We ran PBE on Hf2ZrNbO8 [Pmm2] (-0.75% biaxial strain in the (001) plane) and found that its volume per atom is 11.1 Å³/atom. We ran optB88-vdW on MgHgI4 [P-4m2] and found that its volume per atom is 40.5 Å³/atom. We ran rev-vdW-DF2 on SnGeSe₂ [Pmn2₁, no. 31] and found that its volume per atom is 25.4 Å³/atom. When ZnSO4 [F-43m] is calculated with MACE-MPA-0+D3(BJ) (machine-learned potential), the volume per atom is 20.4 Å³/atom. In the lab, ZnSO4 (Pnma) shows a volume of 11.48 Å³/atom (diffraction). When Sn2Ge5Se7 [C2/m] is calculated with LDA, the volume per atom is 22.5 Å³/atom. When cubic TaC is calculated with PBEsol, the volume per atom is 11.0 Å³/atom. Experimentally, it has a volume of 11.04 Å³/atom (diffraction). When Ni5Au3 [I4/mmm] (-2% biaxial strain in the (110) plane) is calculated with PBE, the volume per atom is 13.4 Å³/atom. We ran PBEsol on Au₃Ge [Fm3̄m, no. 225] (at 15 GPa) and found that its volume per atom is 16.1 Å³/atom. When PtCuAl₂ [Cm, no. 8] is calculated with PBE, the volume per atom is 14.4 Å³/atom. We ran rigid-ion Morse (force field) on MgZn₃O₄ [R3m, no. 160] (+2% uniaxial strain along [1-100]) and found that its volume per atom is 11.8 Å³/atom. We ran PET-OMAD-S (machine-learned potential) on B2 ZrRu [Pm3̄m, no. 221] (at 5 GPa) and found that its volume per atom is 16.4 Å³/atom. When ZrRu (Pm-3m) at ambient pressure is measured, the volume is 17.21 Å³/atom (diffraction). We ran PBE on Pt₃NiAl₄ [R3, no. 146] and found that its volume per atom is 14.3 Å³/atom.